Calculated properties

Formula  Symmetry  Case  observed  Theory  Remark  Result
trigonal ScBN₂  P3m1  under 4 GPa pressure  -  HSEsol  -  calculated band gap 3.01 eV
cubic SrF2  Fm-3m  +1% biaxial strain in the (110) plane  SrF2 (Fm-3m): electronic permittivity 2.07 (on a single crystal)  r²SCAN  -  lowest optical phonon at the zone centre (negative if imaginary) 208.3 cm⁻¹; mean electronic relative permittivity 2.152
trigonal Ga₂Al₄PAs₅  P3m1  -  -  GGA-PBE  -  volume 23.6 Å³ per atom
trigonal Al₃P₂As  P3m1  uniaxial [0001] strain of -3.6%  -  r²SCAN+D3(BJ)-ATM  without LO-TO splitting  top optical phonon 468 cm⁻¹
trigonal VMoS₂Se₂  P3m1  -  -  LDA  -  net moment 0.10 μB per atom
wurtzite BP  P6₃mc  -  BP (F-43m): formation enthalpy -115.5 kJ/mol (298 K, fluorine combustion calorimetry)  GGA-PBE  -  energy of formation -0.46 eV per atom
cubic BaSrHfTiO₆  F4̄3m  -  -  GGA-PBE  without LO-TO splitting  top optical phonon 785 cm⁻¹
trigonal Al₂GaP₂As  P3m1  uniaxial [112̄0] strain of -1%  -  GGA-PBE  -  energy relative to the unstrained cell 0.854 meV/atom; uniaxial stress, positive in tension -1.226 GPa